## CdInPSe, slab model of the (11-20) surface, slab thickness of about 8 Å, indexed in the ordered cell, P atoms nearest the surface replaced with Sb
HSE results
valence band maximum below the vacuum level: 5.51 eV

## orthorhombic BaSrNiH4 [Cmcm]
GGA-PBEsol results
volume: 15.1 Å^3/atom

## triclinic Ba5Bi2P [P-1], Pb_Bi defect, substitution level 1/8
HSE results
near-Fermi-level density of states (DOS, window half-width ≈ 0.4 eV): 0.444 states/eV per atom

## triclinic InGa2BNP3 [P1]
r²SCAN results
ΔEf: -0.27 eV per atom

## triclinic HfI4 [P-1], neutral H_i defect, 30-atom supercell
rVV10 results
calculated widest band gap in the vicinity of the Fermi level: 1.610 eV
calculated occupied-unoccupied gap: 0.000 eV

## monoclinic Ti2WCu4Al(010) [P21/m], 8.4 Å thick film
AM05 results
near-Fermi-level density of states (DOS, window half-width ≈ 0.2 eV): 0.686 states/eV per atom

## cubic CuBC4N4 [P-43m], Br_N defect, substitution level 1/16
vdW-DF-C09 results
remark: doubtful
calculated widest band gap in the vicinity of the Fermi level: 1.700 eV

## L12 TiAl3 [Pm-3m], Cr_Ti defect, substitution level 1/8
HISS results
near-Fermi-level density of states (DOS, window half-width ≈ 0.4 eV): 0.353 states/eV per atom
spin polarization ratio near the Fermi energy: -2.46 %
M_tot per cell: 4.525 μ_B
maximum local spin moment: 3.815 μ_B

## orthorhombic ZrTaW14 [Cmmm], neutral V_W defect (site 2 of 6), relative to the pure elements, supercell of 32 atoms
r²SCAN results
defect formation enthalpy ΔHf: 4.37 eV

## CrSb3Se6S2 [C2/m]
vdW-DF-C09 results
near-Fermi-level density of states (DOS, window half-width ≈ 0.4 eV): 0.316 states/eV per atom
spin polarization ratio near the Fermi energy: -2.72 %
maximum local spin moment: 2.394 μ_B

## beta-InSe [P63/mmc], Te_In defect, substitution level 1/16
HSE06+D3(BJ) results
calculated widest band gap in the vicinity of the Fermi level: 1.000 eV
calculated occupied-unoccupied gap: 1.000 eV
M_tot per cell: 1 μ_B
maximum local spin moment: 0.342 μ_B
expt.: undoped InSe (P63/mmc): band gap = 1.27 eV (300 K, optical absorption)

## trigonal Ba3LaSn2O9 [P-3m1], neutral V_Ba defect (site 1 of 2), 30-atom supercell
r²SCAN results
average outward displacement of the defect's nearest neighbors: 0.094 Å
largest displacement of a host atom: 0.188 Å

## trigonal HfPt3Se5Te3 [P3m1], Sb_Se defect (site 4 of 5), substitution level 1/15
HSE06+D3(BJ) results
near-Fermi-level density of states (DOS, window half-width ≈ 0.4 eV): 0.199 states/eV per atom

## orthorhombic Sr2Cu3O5 [Cmmm], Br_O defect (site 1 of 3), 20% Br substitution
r²SCAN results
near-Fermi-level density of states (DOS, window half-width ≈ 0.4 eV): 0.162 states/eV per atom

## hexagonal CrAl3 [P63/mmc]
HSE results
magnetic moment per atom: 0.77 μB per atom

## monoclinic TiTa2C2 [C2/c]
GGA-PBEsol results
θD from the mean sound velocity: 446.8 K

## Fe2Co3 [R-3m]
GGA-PBEsol results
magnetic moment per atom: 2.06 μB per atom

## monoclinic Bi2InO4F [C2/m]
vdW-DF-cx results
calculated Eg: 2.29 eV

## BSe [R-3m], sheet, 4 layers
DFT-LDA results
electron affinity (EA): 3.26 eV

## rhombohedral Mn5Te6 [R-3]
DFT-LDA results
volume: 21.7 Å^3/atom

## tetragonal LaZnAs2 [P4/nmm]
GGA-PBEsol results
remark: doubtful
near-Fermi-level density of states (DOS, window half-width ≈ 0.2 eV): 0.370 states/eV per atom

## rhombohedral YZrP2 [R-3m]
HSE results
near-Fermi-level density of states (DOS, window half-width ≈ 0.2 eV): 0.328 states/eV per atom
⟨vF⟩: 7.359 10⁵ m/s

## Sr2PdCuAs4, slab model of the (110) surface, roughly 8 angstroms thick, using the ordered phase's crystallographic axes
BEEF-vdW results
near-Fermi-level density of states (DOS, window half-width ≈ 0.2 eV): 0.461 states/eV per atom

## orthorhombic Ag3GeS4(110) [Pmn21], 10.2 Å thick film
HSE results
remark: doubtful: it includes the strain energy of another functional's geometry
surface formation energy: 0.13 J m⁻²